Ba3CaSn2O9 (P-3m1) was studied in BEEF-vdW, where its electronic DOS in a window of about ±0.4 eV centered on the Fermi energy equals 0.840 states/eV per atom.

Within r2SCAN, triclinic In4Hf2WO12 (P1) is found to have a formation energy from the elements of -2.43 eV per atom.

hexagonal ScTaPt4Ga2 (P-6m2) was studied in PBEsol, where its formation energy from the elements equals -0.84 eV per atom.

Ti3TaC2N2 (R-3m) (+1.5% biaxial strain in the (10-10) plane) was studied in GFN1-xTB (tight binding), where its cell volume per atom equals 9.3 Å³/atom.

Be2PN3 (Cmc21) was studied in GLLB-SC, where its calculated minimum direct band gap equals 7.988 eV.

Within HSE06+D3(BJ), tetragonal AuAlF5 (P4/n) is found to have a formation energy from the elements of -2.24 eV per atom.

triclinic C4H8N10O8 (P-1) was studied in r2SCAN+D3(BJ), where its distance from hydrogen to the furthest atom in its first coordination sphere equals 1.035 Å.

orthorhombic LaMn2Si2N (Cmmm) (+1% axial strain in the [100] direction) was studied in PBEsol+DMFT, where its highest long-lived on-site d-electron moment in the paramagnetic (PM) phase equals 2.083 μB and its largest unscreened (instantaneous) d-shell local moment equals 2.643 μB.

triclinic C26H12Se8 (P-1) (at the lattice parameters of C26H12S8) was studied in HSE06+D3(BJ) (remark: doubtful), where its hole eff. mass (directional harmonic avg.) equals 0.845 m0.

Within PBEsol, La2Ir3PdSi4 (P-4m2) is found to have an a-axis lattice constant of 4.206 Å, a c-axis length of 9.876 Å, a mass density of 10.20 g/cm3 and a mean distance to the closest neighbouring atom of 2.583 Å.

orthorhombic HfTa3Zr4 (Cmmm) was studied in HSE06 (remark: doubtful: it includes the strain energy of another functional's geometry), where its formation energy from the elements equals 0.23 eV per atom.

cubic FeMn (Pm-3m) was studied in LDA (remark: doubtful: it includes the strain energy of another functional's geometry), where its ΔE relative to Pmma equals 387.7 meV atom⁻¹.

Within Stillinger-Weber (force field), wurtzite zinc telluride (+1% axial strain in the [11-20] direction) is found to have a cell volume per atom of 28.5 Å³/atom. Measurements on unstrained ZnTe (P63mc) find a volume of 27.59 Å³/atom (diffraction).

hexagonal Mg3La3Pt2Ni (P-62m) was studied in PET-OMat-S (machine-learned potential), where its cell volume per atom equals 23.3 Å³/atom.

tetragonal CaIr2Sn7 (I4/mmm) was studied in MS-B86bl, where its calculated band gap equals 0.00 eV.

Within MACE-MPA-0 (machine-learned potential), orthorhombic Ge3SeTe2 (Pmmn) ((100) in-plane biaxial strain of -1%) is found to have a strain energy of 1.348 meV atom⁻¹ and an average in-plane stress (tensile positive) of -0.834 GPa.

tetragonal RbLiCdSe2 (I-4m2) was studied in SevenNet-0 (machine-learned potential), where its C44 equals 4.39 GPa, its Poisson's ratio from the Hill-averaged bulk and shear moduli equals 0.298, its longitudinal sound speed in the polycrystalline material equals 2.551 km/s, its S-wave velocity of the polycrystalline material equals 1.368 km/s and its θD from the mean sound velocity equals 149.3 K.

Within PBEsol, monoclinic ordered GaSc0.5Al1.5N2P (Cm) ((001) in-plane biaxial strain of +2%) is found to have a strain energy of 6.998 meV atom⁻¹ and an average in-plane stress (tensile positive) of 3.886 GPa.

Within PBEsol, orthorhombic SnPtS4 (Imma) is found to have a cell volume per atom of 21.9 Å³/atom.

tetragonal ZrSi5N8 (I-4) was studied in GW (G₀W₀@r2SCAN), where its calculated minimum direct band gap equals 4.827 eV.

Within PBEsol, CoPt2Pd5 (I4/mmm) (spins alternating (001) planes) is found to have a magnetic moment of 0.00 μB/atom.

Sc2Pd3Ag (P4mm) (+2% biaxial strain in the (001) plane) was studied in MACE-MPA-0 (machine-learned potential), where its strain energy equals 5.701 meV atom⁻¹ and its average in-plane stress (tensile positive) equals 2.551 GPa.

Within HSE06, monoclinic KGaSiS4 (C2) is found to have a formation energy from the elements of -0.92 eV per atom.

Cs3NbO4 (Imm2) (-1.5% biaxial strain in the (001) plane) was studied in HSE06, where its calculated band gap equals 4.80 eV.

Within PET-MAD-S 1.6 (machine-learned potential), Cu2CdTiSe4 (Amm2) is found to have a ΔE relative to the I-42m configuration of 61.00 meV atom⁻¹.

Within PET-OMat-S (machine-learned potential), orthorhombic ordered Hf0.2Ti0.8N (Immm) (+1% axial strain along [010] at fixed cross-section) is found to have a strain energy of 1.550 meV atom⁻¹ and a tension-positive uniaxial stress of 4.867 GPa.

Within PBEsol, monoclinic In5GaNAs5 (Cm) is found to have a cell volume per atom of 24.7 Å³/atom.

triclinic C20H10N4S2 (P-1) was studied in r2SCAN+D3(BJ), where its calculated band gap equals 0.75 eV.

Within PBEsol, CoIr4Zn (P4/mmm) is found to have a cell volume per atom of 13.4 Å³/atom.

Within TM, hexagonal ScTiPbN (P-6m2) is found to have a calculated band gap of 0.00 eV.

Within r2SCAN, VMo2Si3C6 (P3m1) (+2% uniaxial strain along [1-100]) is found to have an electronic DOS in a window of about ±0.4 eV centered on the Fermi energy of 0.298 states/eV per atom, a strain energy of 4.288 meV atom⁻¹ and a tension-positive uniaxial stress of 6.055 GPa.

Within HSE06+D3(BJ), monoclinic C2H4Sb4 (P2_1/c) ((010) in-plane biaxial strain of -1%) is found to have an electronic DOS in a window of about ±0.4 eV centered on the Fermi energy of 0.119 states/eV per atom.